Compound	Space group	Case	experiment	Theory	Result
SrRhCl6	R-3m	-	-	DFT (PBEsol)	density 3.154 g cm⁻³; mean nearest-neighbour distance 2.385 Å; lattice parameter a 10.06 Å; c-axis length 7.270 Å; first-shell ⟨d⟩ at the Cl site 2.305 Å
Ti3MnS6	#148	-	-	DFT (PBEsol)	density 4.002 g cm⁻³; mean nearest-neighbour distance 2.372 Å; lattice parameter a 5.784 Å; c-axis length 16.80 Å; average distance from the Mn site to its 6 nearest neighbors 2.353 Å
Mg3Y3PtAgAl	P-6	-	-	DFT (PBEsol)	density 5.549 g cm⁻³; mean nearest-neighbour distance 2.835 Å; lattice parameter a 7.805 Å; c-axis length 3.798 Å; average distance from the Ag site to its 6 nearest neighbors 2.754 Å
CdSiO3	Pmma	-	CdSiO3 (orthorhombic): density = 4.93 g/cm³ (298 K)	r2SCAN+rVV10	density 5.074 g cm⁻³; mean nearest-neighbour distance 1.737 Å; lattice parameter a 9.926 Å; cell parameter along the b axis 2.997 Å; c-axis length 4.148 Å; average distance from the Cd site to its 4 nearest neighbors 2.170 Å
zinc-blende ZnSe	F-43m	started as zinc blende	density = 5.266 g/cm³, a = 5.667 Å (zinc blende, 300 K)	DFT (r2SCAN)	density 5.272 g cm⁻³; mean nearest-neighbour distance 2.453 Å; lattice parameter a 5.666 Å; min. NN distance for Zn 2.453 Å
Pb2MgSnSe2S2	#6	-	-	DFT (PBEsol)	density 6.608 g cm⁻³; mean nearest-neighbour distance 2.818 Å; lattice parameter a 7.170 Å; cell parameter along the b axis 4.097 Å; c-axis length 20.01 Å; ∠(a, c) of the conventional cell 90.45 °
Ta2V2CrRh	#10	-	-	DFT (r2SCAN)	density 11.66 g cm⁻³; mean nearest-neighbour distance 2.633 Å
PAs3Te6	#11	-	-	DFT (r2SCAN)	density 5.430 g cm⁻³; mean nearest-neighbour distance 2.634 Å; lattice parameter a 12.95 Å; cell parameter along the b axis 4.013 Å; c-axis length 13.14 Å; ∠(a, c) of the conventional cell 113.8 °
Co3Mn2Al2Ni	#115	-	-	DFT (PBEsol)	density 7.334 g cm⁻³; mean nearest-neighbour distance 2.441 Å; lattice parameter a 3.998 Å; c-axis length 5.656 Å; average distance from the Al site to its 12 nearest neighbors 2.572 Å
LiSc2BiO6	#146	R3-type order, 12% pairs of dissimilar atoms	-	hybrid DFT (HSE06)	density 5.402 g cm⁻³; mean nearest-neighbour distance 2.021 Å; lattice parameter a 5.375 Å; c-axis length 29.62 Å
Ba3Ag2P4	#12	-	-	DFT (PBEsol)	density 5.718 g cm⁻³; mean nearest-neighbour distance 2.648 Å; lattice parameter a 11.62 Å; cell parameter along the b axis 4.450 Å; c-axis length 8.469 Å; ∠(a, c) of the conventional cell 94.54 °
MnFe2Si	#225	biaxially strained by +3% in the (001) plane	-	DFT (PBEsol)	density 7.449 g cm⁻³; mean nearest-neighbour distance 2.418 Å; d_min(Mn–first shell) 2.418 Å; longest Mn bond length in the first coordination shell 2.418 Å; strain along the (001) plane normal -3.915 %
YCo3B2	#191	-	a = 5.033 Å (298 K)	DFT (r2SCAN)	density 7.455 g cm⁻³; mean nearest-neighbour distance 2.203 Å; lattice parameter a 5.000 Å; c-axis length 2.956 Å; average distance from the Y site to its 20 nearest neighbors 2.904 Å
Ta3WSi2C6	P3m1	-	-	DFT (r2SCAN)	density 9.318 g cm⁻³; mean nearest-neighbour distance 1.988 Å; lattice parameter a 3.239 Å; c-axis length 16.77 Å; average distance from the Ta site to its 4 nearest neighbors 2.066 Å
Cu2SiSe3	#9	-	density = 5.237 g/cm³ (β, monoclinic, X-ray density), a = 6.669, b = 11.797, c = 6.633 Å (single crystal, single-crystal X-ray diffraction, on the paper's own axes)	DFT (r2SCAN)	density 5.248 g cm⁻³; mean nearest-neighbour distance 2.322 Å; lattice parameter a 6.677 Å; cell parameter along the b axis 11.73 Å; c-axis length 6.679 Å; ∠(a, c) of the conventional cell 108.5 °
Ta2Co3NiSi4	#115	-	-	DFT (PBEsol)	density 9.460 g cm⁻³; mean nearest-neighbour distance 2.318 Å; lattice parameter a 3.574 Å; c-axis length 9.753 Å; average distance from the Ta site to its 16 nearest neighbors 2.898 Å
Mg3WCu12	#123	-	-	DFT (r2SCAN)	density 8.162 g cm⁻³; mean nearest-neighbour distance 2.601 Å; lattice parameter a 3.816 Å; c-axis length 14.24 Å; average distance from the Cu site to its 12 nearest neighbors 2.639 Å
FeCoSi	#156	-	-	DFT (PBEsol)	density 7.481 g cm⁻³; mean nearest-neighbour distance 2.364 Å; lattice parameter a 3.901 Å; c-axis length 4.813 Å; average distance from the Si site to its 14 nearest neighbors 2.561 Å
Ti3Fe4Sn	P4/mmm	-	-	DFT (r2SCAN)	density 7.648 g cm⁻³; mean nearest-neighbour distance 2.555 Å; lattice parameter a 2.984 Å; c-axis length 11.84 Å; average distance from the Sn site to its 14 nearest neighbors 2.795 Å
C6H8I2N2Ni	#13	-	-	r2SCAN+rVV10	density 2.698 g cm⁻³; mean nearest-neighbour distance 1.291 Å; lattice parameter a 7.353 Å; cell parameter along the b axis 10.79 Å; c-axis length 7.248 Å; ∠(a, c) of the conventional cell 115.8 °
Fe3Mn	#10	-	-	DFT (PBEsol)	density 8.494 g cm⁻³; mean nearest-neighbour distance 2.400 Å; lattice parameter a 2.400 Å; cell parameter along the b axis 3.959 Å; c-axis length 4.646 Å; ∠(a, c) of the conventional cell 99.91 °
Ba9Te2SeC9	#189	-	-	DFT (r2SCAN)	density 4.716 g cm⁻³; mean nearest-neighbour distance 2.353 Å; lattice parameter a 8.143 Å; c-axis length 10.29 Å; first-shell ⟨d⟩ at the Ba site 3.200 Å
Mg2Hf7O16	#148	-	-	DFT (r2SCAN)	density 8.845 g cm⁻³; mean nearest-neighbour distance 2.038 Å; lattice parameter a 6.273 Å; c-axis length 25.68 Å; average distance from the Mg site to its 8 nearest neighbors 2.459 Å
FePtO4	#44	-	-	DFT (PBEsol)	density 8.977 g cm⁻³; mean nearest-neighbour distance 1.876 Å; lattice parameter a 6.226 Å; cell parameter along the b axis 6.226 Å; c-axis length 6.011 Å; average distance from the Pt site to its 6 nearest neighbors 1.965 Å